1. Sc$_2$BN$_3$ (No. 164): PBEsol volume 9 A^3/atom
2. GeSiO$_4$ (No. 3), uniaxial ε_[001] = -1.5%, ε$_⊥$ = 0: r2SCAN static dielectric constant 5
3. HfN (No. 194), input structure in space group P63/mmc: PBE N(E) within ~0.2 eV of E$_F$ 0.240 states/eV per atom, mean Fermi velocity ⟨v$_F$⟩ 7.286 10⁵ m/s
4. Co$_2$IrTa (No. 123): PET-OMat-S (machine-learned potential) (remark: without LO-TO splitting) highest optical phonon frequency at Γ 235 cm^-1
5. Ti$_2$SrPbO$_6$ (No. 99): PBEsol (remark: doubtful) direction-averaged hole mass m$_h$ (harmonic mean) 1.540 m_0
6. ScGaO3 (C2/m), -3% uniaxial strain along [100]: PBEsol unit-cell parameter a 12.42 Å, lattice parameter b 3.189 Å, unit cell dimension c 5.998 Å, D$_{calc}$ 4.657 g/cm^3, average distance from each atom to its closest neighbor 1.888 Å, minimum distance from O to its nearest neighbors 1.835 Å
7. 2H-GaP: MACE-MPA-0 (machine-learned potential) stiffness matrix element C44 35.96 GPa, Hill-averaged Poisson ratio 0.279, hardness (Vickers, empirical estimate) 6.362 GPa, v$_L$ (polycrystal) 5.870 km s⁻¹, polycrystalline shear wave velocity 3.252 km s⁻¹, Debye temperature derived from elastic moduli 391.0 K [expt.: GaP (F-43m): Poisson's ratio = 0.31 (single crystal), Knoop hardness = 8.24 GPa, longitudinal speed of sound = 6.32 km/s (298 K), transverse speed of sound = 3.75 km/s; GaP (zincblende, F-43m): Debye temperature = 445 K]
8. Mn5Co3Pt2 (P4/mmm): PBE net magnetization 2.0 μB/atom
9. Cd$_2$SnSe$_3$ (No. 139), (100) in-plane biaxial strain of +1.2%: PBE unit cell dimension c 17.65 Å, D$_{calc}$ 6.336 g/cm^3, average distance from each atom to its closest neighbor 2.883 Å, minimum distance from Se to its nearest neighbors 2.857 Å, longest Se–neighbour distance in the first coordination sphere 2.993 Å, (100) out-of-plane strain -1.060 %
10. GeSi$_3$ (No. 31), (001) in-plane biaxial strain of +1.5%: PBEsol calculated band-gap energy 0.2 eV
11. LiAg2In (Fm-3m), on the lattice of LiAg2Ge: r2SCAN N(E) within ~0.2 eV of E$_F$ 0.244 states/eV per atom, mean Fermi velocity ⟨v$_F$⟩ 13.71 10⁵ m/s
12. In2GaAlO6 (P-6m2): PBEsol calculated E$_g$ (direct) 2.107 eV
13. InY$_3$O (No. 221): r²SCAN+rVV10 volume 22 A^3/atom
14. rocksalt NaI: PBE+SOC direction-averaged hole mass m$_h$ (harmonic mean) 0.705 m_0
15. Ni$_2$Pd$_2$SiGe$_3$ (No. 6): SevenNet-0 (machine-learned potential) (remark: without LO-TO splitting) highest optical phonon frequency at Γ 351 cm^-1
16. SnS$_2$ (No. 227): LDA average electron effective mass 0.43 m_0
17. Hf$_2$SrBaO$_6$ (No. 123), (100) in-plane biaxial strain of +2%: PBEsol average electron effective mass 0.48 m_0
18. Mo$_4$Se$_3$Te$_5$ (No. 6), under an applied pressure of 2 GPa: r²SCAN+D3(BJ) longest Se–neighbour distance in the first coordination sphere 2.660 Å, volume change -4.286 %
19. stishovite (SiO$_2$): PET-MAD-S 1.6 (machine-learned potential) bulk modulus B 289 GPa [expt.: bulk modulus = 306 GPa (rutile type, single crystal, Brillouin scattering)]
20. BaCaHf2O6 (P4/mmm): PBE min. optical phonon freq. at Γ (imag. as negative) -138.6 cm^-1
21. GaY$_4$N$_5$ (No. 166): LDA (remark: doubtful: it includes the strain energy of another functional's geometry) formation enthalpy -1.9 eV atom⁻¹
22. B4 MgO: r2SCAN (remark: doubtful) volume 12 A^3/atom [expt.: MgO (Fm-3m): volume = 9.34 Å³/atom (300 K, diffraction)]
23. PbCdSe2 (R-3m): PET-OMAD-S (machine-learned potential) bulk modulus B 57 GPa
24. NbTaAlYO$_8$ (No. 3): PBE average electron effective mass 3.86 m_0
25. Al$_3$Ag (No. 65), uniaxial ε_[010] = +1.6%, ε$_⊥$ = 0: PBEsol N(E) within ~0.2 eV of E$_F$ 0.354 states/eV per atom
26. ReTiS$_4$ (No. 187): vdW-DF net magnetization 0.0 μB/atom
27. AgCuSn2 (P-3m1): PBEsol volume 20 A^3/atom
28. HfWAl (P-6m2): PW91 volume 18 A^3/atom
29. GaAs (No. 194): PBEsol volume 19 A^3/atom [expt.: GaAs (F-43m): volume = 22.59 Å³/atom (diffraction)]
30. PtTi$_3$Si$_4$ (No. 6): SCAN N(E) within ~0.2 eV of E$_F$ 0.566 states/eV per atom
31. Cd$_2$SeTe (No. 156): LDA G$_H$ 14.89 GPa, E$_{VRH}$ 40.59 GPa, stiffness matrix element C11 70.15 GPa, stiffness matrix element C12 41.29 GPa, stiffness matrix element C13 34.87 GPa, stiffness matrix element C33 82.28 GPa
32. Hf2ZrMoN4 (P-6m2), P-6m2 order with 14% unlike pairs: TPSS N(E) within ~0.4 eV of E$_F$ 0.421 states/eV per atom